Simulation summary

CoNiB₂ (Amm2, No. 38)
functional: BLYP
density of states within about 0.2 eV of the Fermi level: 0.509 states/eV per atom
mean Fermi velocity: 3.413 10⁵ m/s

Sc₂Fe₅C₄ (Pbam, No. 55)
functional: PBE
net magnetic moment: 0.0 μB per atom

PbHgSe₂, atomically thin sheet, -0.75% biaxial strain in its plane
functional: GLLB-SC
hole mass (harmonic mean over directions): 0.135 m_e

Ag (Fm-3m)
functional: WC
volume: 17 Å³ per atom
measured: volume = 17.06 Å³/atom (diffraction)

ZrTi₂N₃ (I4/mmm, No. 139)
functional: PET-OMat-S (machine-learned potential)
volume: 11 Å³ per atom

Nb₂AlC (P6₃/mmc, No. 194), on the lattice of Zr2AlC
functional: PBEsol
density of states within about 0.2 eV of the Fermi level: 0.482 states/eV per atom

NaCl-type indium monotelluride, at 4 GPa
functional: MACE-MPA-0 (machine-learned potential)
volume: 28 Å³ per atom
measured: InTe (Fm-3m) at ambient pressure: volume = 29.22 Å³/atom (diffraction)

NaSnS₂ (Fd3̄m, No. 227)
functional: SevenNet-l3i5 (machine-learned potential)
highest zone-centre vibration of the computed cell: 238.2 cm⁻¹
energy relative to the R-3m order: 9.270 meV/atom

Mg₂Cd₂Se₃Te (P3m1, No. 156)
functional: SevenNet-0 (machine-learned potential)
volume: 30 Å³ per atom

MnHg₂Ga₂ (Fmmm, No. 69)
functional: PBEsol
remark: not the ground state
density of states within about 0.2 eV of the Fermi level: 0.525 states/eV per atom
spin polarisation near the Fermi level: -82.00 %
largest spin moment on one atom: 1.303 μB

SiSn (P63mc)
functional: r2SCAN
remark: doubtful: it includes the strain energy of another functional's geometry
formation energy: 0.2 eV per atom

galena (lead sulphide) (Fm3̄m, No. 225)
functional: rev-vdW-DF2
shear modulus (Hill average): 31.69 GPa
Young's modulus (Hill average): 80.15 GPa
elastic constant C11: 140.7 GPa
elastic constant C12: 14.76 GPa
elastic constant C44: 19.25 GPa
Poisson's ratio (Hill average): 0.265
measured: shear modulus = 33 GPa (cubic, polycrystal, 293 K), Young's modulus = 84 GPa (cubic, 293 K, polycrystal average from single-crystal data), C11 = 127 GPa (galena, single crystal, 298 K), C12 = 29.8 GPa (cubic), C44 = 23 GPa (300 K), Poisson's ratio = 0.27 (polycrystal)